Formula, Space group, Case, Functional, Remark, Highest zone-center phonon frequency [cm⁻¹], measured
WFeIrRh, I4̄m2, -, HSE, without LO-TO splitting, 256, -
Zr₃SSe₅, P3m1, -, rVV10, without LO-TO splitting, 296, -
rocksalt NbC, Fm3̄m, "+5.4% shear, axes [110] and [001]", GGA-PBEsol, without LO-TO splitting, 544, "unstrained NbC (Fm-3m): zone-centre TO phonon = 17 THz (zone-centre optical mode, TO and LO not distinguished)"
Rb₂CaCd₂Te₄, C2/m, -, GGA-PBEsol, without LO-TO splitting, 193, -
Ba2CoGa, R3m, +1% uniaxial strain along [11-20], PET-OMat-S (machine-learned potential), without LO-TO splitting, 177, -
KTlAgTaSe₄, I222, -, PET-OMAD-S+D3(BJ) (machine-learned potential), without LO-TO splitting, 267, -
ScSnTe, P4/nmm, at 4 GPa, GGA-PBEsol, without LO-TO splitting, 221, -
2H delafossite CuAlO₂, -, "(101̄0) biaxial strain, ε = +0.8%", HSEsol, without LO-TO splitting, 875, "unstrained CuAlO2 (delafossite 3R, R-3m): highest zone-centre phonon = 773 cm⁻¹ (powder, 300 K, Raman spectroscopy)"
WNbFe, Imma, -, r²SCAN, without LO-TO splitting, 388, -
TaTiW₄Mo₂, P4̄m2, -, PET-MAD-S 1.6 (machine-learned potential), without LO-TO splitting, 261, -
Pt5Zn, C2/m, -, GGA-PBEsol, without LO-TO splitting, 203, -
Cs2MoOF5, I4mm, -2.4% biaxial strain in the (001) plane, PBEsol0, without LO-TO splitting, 995, -
LiLuPdSn, F4̄3m, -, LDA, without LO-TO splitting, 350, -
RbInSe, Cmcm, -, PET-MAD-S 1.6 (machine-learned potential), without LO-TO splitting, 179, -
Ba₃S₂Se, P3̄m1, -, r²SCAN, without LO-TO splitting, 231, -
ordered Cd₀.₂₅Zn₀.₇₅O, R3m, -, PET-MAD-S 1.6 (machine-learned potential), without LO-TO splitting, 589, -
LaRhF₆, R3̄, -, SevenNet-0 (machine-learned potential), without LO-TO splitting, 514, -
Rb2SICl3Br2, Fmm2, -, GGA-PBEsol, without LO-TO splitting, 325, -
Mg₂Y₃Lu, P4/mmm, -, GGA-PBEsol, without LO-TO splitting, 225, -
ScYAlN₃, P3̄m1, -, GGA-PBEsol, without LO-TO splitting, 672, -
fluorite-type PtSn₂, -, -, optB88-vdW, without LO-TO splitting, 129, -
CaSc₃N, Pm3̄m, -, GGA-PBEsol, without LO-TO splitting, 313, -
InGa₂P₂As, I4̄m2, -, GFN1-xTB (tight binding), without LO-TO splitting, 337, -
In₄GaAs₃Sb₂, R3m, at 3 GPa, r²SCAN, without LO-TO splitting, 234, -
ordered Mg₀.₄Zn₀.₆O, Imm2, -, PET-OMAD-S (machine-learned potential), without LO-TO splitting, 567, -
Cu₂NiSiS₃Te, Cm, -, r²SCAN, without LO-TO splitting, 484, -
MgCu2Zn, P4/mmm, -, GGA-PBEsol, without LO-TO splitting, 308, -
Fe₂Co₂Al, R3̄m, -, GGA-PBEsol, without LO-TO splitting, 365, -
W₂InGaO₈, Imm2, at 1.5 GPa, GGA-PBEsol, without LO-TO splitting, 769, -
2H-Si₀.₅Ge₀.₅, -, at 2 GPa, HSE, without LO-TO splitting, 429, "Si0.5Ge0.5 (diamond-type random alloy, Fd-3m): highest zone-centre phonon = 490 cm⁻¹ (film, 300 K, Raman scattering)"
LiCu3TiTe4, P-43m, "+4.5% biaxial strain in the (111) plane, other dimensions held", GGA-PBEsol, without LO-TO splitting, 286, -
CaHg4S3Te2, R3m, -, r²SCAN, without LO-TO splitting, 272, -